DFT results

GGA-PBEsol run on NbTaLa2O8 [C2], (100) in-plane biaxial strain of -0.75% finished: atomic volume = 13.4 Å³ per atom
r2SCAN+rVV10 run on C2GeSi [R3m], (0001) in-plane biaxial strain of -2% finished: atomic volume = 11.5 Å³ per atom
GGA-PBEsol run on B20 RuGe finished: atomic volume = 14.1 Å³ per atom
r²SCAN run on Ga3Zn [P4/mmm], +0.5% uniaxial strain parallel to [110] finished: atomic volume = 17.0 Å³ per atom
GGA-PBEsol run on YInAl2O6 [Cm] finished: atomic volume = 11.3 Å³ per atom
GGA-PBEsol run on Cr5Se4 [I4/m] finished: atomic volume = 14.9 Å³ per atom
AM05 run on GaSn3 [Pm-3m] finished: atomic volume = 24.5 Å³ per atom
PET-OMat-S (machine-learned potential) run on Ni3Mo [P6_3/mmc] finished: atomic volume = 11.8 Å³ per atom; vs lab value: Ni3Mo (Pmmn): volume 11.90 Å³/atom (diffraction)